Q: What does SevenNet-l3i5 (machine-learned potential) give for InGa4N4Sb (Cm)?
A: The V/N is 15.3 Å³/atom.

Task: estimate the r2SCAN meta-GGA result for Nb8Re (I4/mmm).
Answer: V/N 17.6 Å³/atom

Task: estimate the HSE06 hybrid DFT result for BaSbO3 (C2/m).
Answer: V/N 15.1 Å³/atom

As measured, VF5 (Pnma) has a volume of 14.16 Å³/atom (diffraction).
Task: estimate the HSE06+D3 result for VF₅ (P4/n).
Answer: V/N 14.8 Å³/atom

Q: What does PET-OMAD-S (machine-learned potential) give for PtSi₄ (Ccce) (at a pressure of 7.5 GPa)?
A: The V/N is 14.4 Å³/atom.

Task: estimate the r²SCAN+D3(BJ)-ATM result for SiH₃F₂NOS (P1̄) (at a pressure of 0.5 GPa).
Answer: V/N 12.7 Å³/atom

Task: estimate the GGA-PBEsol result for Mn3Pt7 (C2/m).
Answer: V/N 14.5 Å³/atom

Q: What does r2SCAN meta-GGA give for LaCoIr (Imma) (at a pressure of 10 GPa)?
A: The V/N is 16.5 Å³/atom.

Task: estimate the GGA-PBEsol result for Lu2MoO6 (I-42m).
Answer: V/N 13.4 Å³/atom

Q: What does r2SCAN meta-GGA give for L12 Mn₃Ge?
A: The V/N is 13.6 Å³/atom.

Task: estimate the MACE-MPA-0 (machine-learned potential) result for NaLi2AcP2 (P-3m1).
Answer: V/N 20.5 Å³/atom

Task: estimate the GGA-PBEsol result for Co₄Au₅ (I4/mmm) (ferromagnetic (001) planes stacked antiferromagnetically).
Answer: V/N 14.3 Å³/atom

Task: estimate the SevenNet-l3i5 (machine-learned potential) result for Ca4Mn4P4CN3 (I4mm).
Answer: V/N 14.2 Å³/atom

Q: What does PET-OMAD-S (machine-learned potential) give for NbVReMoB₄ (Amm2) ((100) in-plane biaxial strain of +0.5%)?
A: The V/N is 10.1 Å³/atom.

Task: estimate the r²SCAN+SOC result for Ti3Sn (Pm-3m) (-0.8% biaxial strain in the (001) plane).
Answer: V/N 17.9 Å³/atom

Q: What does GGA-PBEsol give for MnPt7Si2 (I4/mmm) (-2% uniaxial strain along [001])?
A: The V/N is 14.9 Å³/atom.